α-BeH2 was studied in revTPSS, where its cell length a equals 4.095 Å, its unit-cell edge length b equals 8.942 Å and its c lattice constant equals 7.657 Å. As measured, BeH2 (Ibam) has a = 4.16, b = 9.082, c = 7.707 Å (diffraction, on the paper's own axes).
Within r2SCAN meta-GGA, SrMg3SiN4 (I41/a) is found to have a cell volume per atom of 12.4 Å3/atom. In experiments on it, the volume is 12.40 Å³/atom (293 K, diffraction).
pseudobrookite-type MgTi2O5 was studied in DFT (PBE), where its G (polycrystalline average) equals 71.4 GPa, its aggregate Young's modulus equals 187 GPa, its isotropic Poisson's ratio equals 0.306, its c11 equals 298 GPa, its c12 equals 144 GPa and its c13 equals 103 GPa. Experimentally, MgTi2O5 (Cmcm) has a Young's modulus of 250 GPa (298 K).
ZrB12 (Fm-3m) was studied in PBE0, where its c33 equals 438 GPa, its c44 equals 271 GPa and its c66 equals 271 GPa. As measured, it has a C44 of 265 GPa (low-temperature measurement).
Within DFT (PBEsol), Ca2ZnSi2O7 (P-421m) is found to have an ε_inf of 3.10.
Within OFR2, gamma'-MoC (P63/mmc) is found to have a c33 of 477 GPa, a c44 of 158 GPa and a c66 of 177 GPa.
B19 TiPt was studied in rVV10, where its net magnetic moment μ equals 0.00 μB per atom.
Co2FeGa (Fm-3m) was studied in r²SCAN+rVV10, where its net magnetic moment μ equals 1.29 μB per atom. When it is measured, the saturation moment per atom is 1.292 μB.
Hg2SO4 (P2/c) was studied in DFT (PBE), where its cell length a equals 6.295 Å, its unit-cell edge length b equals 4.713 Å, its c lattice constant equals 8.743 Å and its β angle equals 92.36 deg. When it is measured, a = 6.277, b = 4.429, c = 8.36 Å (single crystal, 295 K, single-crystal X-ray diffraction, on the paper's own axes).
Within r2SCAN meta-GGA, BaCuTeF (P4/nmm) is found to have a calculated minimum direct energy gap of 1.22 eV. In experiments on it, the band gap is 2.3 eV.
KInSe2 (C2/c) (using the r2SCAN-rVV10 relaxed structure) was studied in CAM-B3LYP, where its calculated minimum direct energy gap equals 5.04 eV. In experiments on KInSe2 (C2/c), the optical gap is 2.71 eV (at an unstated temperature, from a Tauc plot of absorption, on a film).
rock-salt PbSe (Fm-3m) was studied in LAK, where its c33 equals 106 GPa, its c44 equals 18.6 GPa and its c66 equals 18.6 GPa. When it is measured, the C44 is 15.53 GPa (cubic, single crystal, 298 K).
trigonal LiNbO3 was studied in r2SCAN meta-GGA (remark: on the structure from r²SCAN, of the electrons alone, at long wavelengths), where its birefringence δ equals 0.0574. When it is measured, the size of the birefringence is 0.0919 (single crystal, at 600 nm).
NaV2O5 (Pmmn) was studied in PBE+U, where its heat of formation equals -2.42 eV per atom.
Gd3Ga5O12 (Ia-3d) was studied in PBE0, where its cell length a equals 12.379 Å. As measured, it has a = 12.384 Å (garnet, single crystal).
Within optB86b-vdW, YbVO4 (I41/amd) is found to have a net magnetic moment μ of 0.17 μB per atom.
Within vdW-DF-cx, rock-salt TiN (Fm-3m) is found to have a cell length a of 4.213 Å. Measurements on it find a = 4.24 Å.
Cs2CuNbSe4 (Fddd) was studied in LAK, where its heat of formation equals -1.19 eV per atom.
Within DFT (PBE), AlCl3 (C2/m) is found to have a cell length a of 6.029 Å, a unit-cell edge length b of 10.442 Å, a c lattice constant of 7.066 Å and a β angle of 105.35 deg. As measured, it has a = 5.914, b = 10.234, c = 6.148 Å (diffraction structure refinement, on the paper's own axes).
Within HSE06+D3, cubic GeTe (Fm-3m) is found to have a calculated band gap of 0.22 eV. Measurements on GeTe (amorphous) find an optical gap of 0.7 eV (amorphous).
Sr3Cr2O8 (R-3m) was studied in r²SCAN+D4, where its local spin moment on Cr equals 0.75 μ_B.
Within vdW-DF2, Ba3GeS5 (Pnma) is found to have a cell length a of 12.415 Å, a unit-cell edge length b of 9.771 Å and a c lattice constant of 8.944 Å. In the lab, it shows a = 12.053, b = 9.55, c = 8.598 Å (296 K, diffraction, on the paper's own axes).
Within B3LYP, GdAg2 (I4/mmm) (remark: in its own antiferromagnetic order) is found to have a net magnetic moment μ of 0.00 μB per atom.
antifluorite Mg2Sn (Fm-3m) was studied in OFR2, where its bulk elastic modulus equals 54 GPa. As measured, it has a bulk modulus of 41.3 GPa (single crystal, from measured single-crystal elastic constants).
Within r²SCAN+rVV10, EuBiW2O9 (Pnma) is found to have a cell volume per atom of 13.9 Å3/atom. Experimentally, EuBiW2O9 (Pnma) has a volume of 13.99 Å³/atom (293 K, diffraction).
Within DFT (PBEsol), CeTe3 (Cmcm) is found to have a heat of formation of -0.96 eV per atom.
Tl2TeBr6 (P4/mnc) was studied in r²SCAN-L, where its cell length a equals 7.416 Å and its c lattice constant equals 11.122 Å. Measurements on it find a = 7.468, c = 10.682 Å (diffraction).
rock-salt EuSe (Fm-3m) was studied in BLYP (remark: the same as without the splitting, since it is a metal in BLYP), where its highest zone-center phonon frequency with LO-TO splitting equals 114 cm^-1. Measurements on it find a zone-centre LO phonon of 189 cm⁻¹ (cubic, 2 K, IR measurement).
C15 YIr2 was studied in PET-OMATPES (a learned potential that was trained on r²SCAN), at its own relaxed structure and not DFT's, where its cell volume per atom equals 17.9 Å3/atom. Measurements on it find a volume of 17.58 Å³/atom (diffraction).
Eu (Im-3m) was studied in r2SCAN meta-GGA, where its bulk elastic modulus equals 15 GPa. When Eu (bcc, Im-3m) is measured, the bulk modulus is 8.3 GPa (300 K).
Within r²SCANh, argyrodite-type Ag7AsS6 is found to have a heat of formation of -0.18 eV per atom. Experiment gives it a formation enthalpy of -201.9 kJ/mol (powder, 298 K, EMF with solid electrolyte).
K2Hg(CN)4 (Fd-3m) was studied in r²SCAN0, where its heat of formation equals -0.01 eV per atom. In experiments on K2Hg(CN)4 (Fd-3m), the formation enthalpy is -32.2 kJ/mol.